Calculations on trigonal AlB2N2P in #156 with MACE-MPA-0 (machine-learned potential) yield a lowest q = 0 optical phonon frequency ν_opt (minus sign if imaginary) of 161.4 cm^-1.
Calculations on 1T-NbTe2 in #164 with DFT (LDA) yield a lowest q = 0 optical phonon frequency ν_opt (minus sign if imaginary) of 113.7 cm^-1.
With DFT-PBE, we obtain for tetragonal NbBaO2S in #123 a lowest q = 0 optical phonon frequency ν_opt (minus sign if imaginary) of -65.28 cm^-1.
Calculations on orthorhombic Ta2NbV2C5 in #44 with PET-OMAD-S (machine-learned potential) yield a lowest q = 0 optical phonon frequency ν_opt (minus sign if imaginary) of 87.98 cm^-1.
Calculations on tetragonal SnHfO4 in #113 with DFT-PBEsol yield a lowest q = 0 optical phonon frequency ν_opt (minus sign if imaginary) of 96.99 cm^-1, an average high-frequency dielectric constant of 4.588, a direction-averaged n(0) of 2.142 and a birefringence n_∥ − n_⊥ relative to the optic axis of 0.122.
Calculations on rhombohedral ordered CdS0.75Se0.25 in #160 with DFT-PBE yield a lowest q = 0 optical phonon frequency ν_opt (minus sign if imaginary) of 30.01 cm^-1.
Calculations on ZrSiC2 in R3m with DFT-PBE yield a lowest q = 0 optical phonon frequency ν_opt (minus sign if imaginary) of 138.0 cm^-1.
With DFT-PBE, we obtain for WC-type VN a lowest q = 0 optical phonon frequency ν_opt (minus sign if imaginary) of 543.0 cm^-1.
Calculations on Cd3SSeTe in P3m1 with DFT-PBEsol yield a lowest q = 0 optical phonon frequency ν_opt (minus sign if imaginary) of 20.21 cm^-1.
With DFT (r2SCAN), we obtain for trigonal SnGaPbH in #156 a lowest q = 0 optical phonon frequency ν_opt (minus sign if imaginary) of -87.19 cm^-1.
With MACE-MPA-0 (machine-learned potential), we obtain for monoclinic FeRuBi2O6 in #12 a lowest q = 0 optical phonon frequency ν_opt (minus sign if imaginary) of -189.3 cm^-1.
With MEAM (force field), we obtain for tetragonal Al3Co in #123 (biaxially strained by +0.8% in the (001) plane) a lowest q = 0 optical phonon frequency ν_opt (minus sign if imaginary) of 127.7 cm^-1.
Calculations on Cd3Hg2S3Se2 in R3m (-0.5% biaxial strain in the (0001) plane) with PET-MAD-S 1.6+D3(BJ) (machine-learned potential) yield a lowest q = 0 optical phonon frequency ν_opt (minus sign if imaginary) of 16.92 cm^-1.
With MACE-MPA-0 (machine-learned potential), we obtain for rhombohedral Ag3PO3 in #161 a lowest q = 0 optical phonon frequency ν_opt (minus sign if imaginary) of 38.63 cm^-1.
With DFT-PBEsol, we obtain for 3C-SiC (biaxially strained by +2% in the (001) plane) a lowest q = 0 optical phonon frequency ν_opt (minus sign if imaginary) of 759.8 cm^-1, an average high-frequency dielectric constant of 7.158, a direction-averaged n(0) of 2.675 and a birefringence n_∥ − n_⊥ relative to the optic axis of -0.026. Experiment gives unstrained SiC (3C, F-43m) an electronic permittivity of 6.52. Experiment gives unstrained SiC (6-layer polytype, P63mc) a size of the birefringence of 0.043 (at 589 nm, Thibault's sodium-light value). Experiment gives unstrained SiC (cubic, F-43m) a refractive index of 2.65 (at 589 nm).
Calculations on monoclinic ordered PbGe0.5Si0.5 in #12 with DFT-PBE yield a lowest q = 0 optical phonon frequency ν_opt (minus sign if imaginary) of 13.03 cm^-1.
With DFT-PBEsol, we obtain for tetragonal AlBN2 in #115 a lowest q = 0 optical phonon frequency ν_opt (minus sign if imaginary) of 423.5 cm^-1 and an average high-frequency dielectric constant of 4.859.
With DFT-PBE, we obtain for double perovskite WMgBa2O6 in #225 (-4.5% [001] uniaxial strain, lateral dimensions fixed) a lowest q = 0 optical phonon frequency ν_opt (minus sign if imaginary) of 104.9 cm^-1, an average high-frequency dielectric constant of 4.561, a direction-averaged n(0) of 2.136 and a birefringence n_∥ − n_⊥ relative to the optic axis of -0.009.
Calculations on cubic Si5C3 in #215 (biaxially strained by +3% in the (001) plane) with non-SCC DFTB (tight binding) yield a lowest q = 0 optical phonon frequency ν_opt (minus sign if imaginary) of 229.4 cm^-1.
With DFT-PBE, we obtain for GaLuO3 in Imm2 a lowest q = 0 optical phonon frequency ν_opt (minus sign if imaginary) of -124.9 cm^-1.
With DFT (LDA), we obtain for orthorhombic ordered In0.75Ga0.25 in #65 a lowest q = 0 optical phonon frequency ν_opt (minus sign if imaginary) of 20.69 cm^-1.
Calculations on Li4ZrCO6 in C2 with MACE-MPA-0 (machine-learned potential) yield a lowest q = 0 optical phonon frequency ν_opt (minus sign if imaginary) of -75.98 cm^-1.
With vdW-DF-cx, we obtain for cubic NbCsSe3 in #221 a lowest q = 0 optical phonon frequency ν_opt (minus sign if imaginary) of 57.36 cm^-1.
Calculations on tetragonal Ag2KPS4 in #121 with PET-OMAD-S (machine-learned potential) yield a lowest q = 0 optical phonon frequency ν_opt (minus sign if imaginary) of 28.93 cm^-1.
With PET-OMat-S (machine-learned potential), we obtain for monoclinic ZnHg2Te3 in #5 (+2% biaxial strain in (100), no Poisson relaxation) a lowest q = 0 optical phonon frequency ν_opt (minus sign if imaginary) of 21.14 cm^-1.
Calculations on tetragonal ordered CsCl0.5Br0.5 in #123 (biaxially strained by +1.2% in the (001) plane) with DFT-PBEsol yield a lowest q = 0 optical phonon frequency ν_opt (minus sign if imaginary) of 35.94 cm^-1.
Calculations on LaYO3 in P-3m1 (+3.6% biaxial strain in the (0001) plane) with DFT (r2SCAN) yield a lowest q = 0 optical phonon frequency ν_opt (minus sign if imaginary) of 75.08 cm^-1, an average high-frequency dielectric constant of 4.380, a direction-averaged n(0) of 2.093 and a birefringence n_∥ − n_⊥ relative to the optic axis of 0.001.
Calculations on hexagonal GaTi2Si in #194 with PET-OMAD-S (machine-learned potential) yield a lowest q = 0 optical phonon frequency ν_opt (minus sign if imaginary) of 86.74 cm^-1.
Calculations on cubic AlPtMo6 in #200 with DFT-PBEsol yield a lowest q = 0 optical phonon frequency ν_opt (minus sign if imaginary) of 126.2 cm^-1.
Calculations on MgZnO2 in R3m (-1.2% biaxial strain in the (0001) plane) with r2SCAN+D3(BJ)-ATM yield a lowest q = 0 optical phonon frequency ν_opt (minus sign if imaginary) of 115.0 cm^-1, an average high-frequency dielectric constant of 3.450, a direction-averaged n(0) of 1.857 and a birefringence n_∥ − n_⊥ relative to the optic axis of -0.022.
With DFT-PBEsol, we obtain for orthorhombic ordered In0.25Ga0.75As in #38 (biaxially strained by +1.5% in the (001) plane) a lowest q = 0 optical phonon frequency ν_opt (minus sign if imaginary) of 45.62 cm^-1.
With PET-OMAD-S (machine-learned potential), we obtain for orthorhombic Ti3NbSi8 in #25 a lowest q = 0 optical phonon frequency ν_opt (minus sign if imaginary) of 105.7 cm^-1.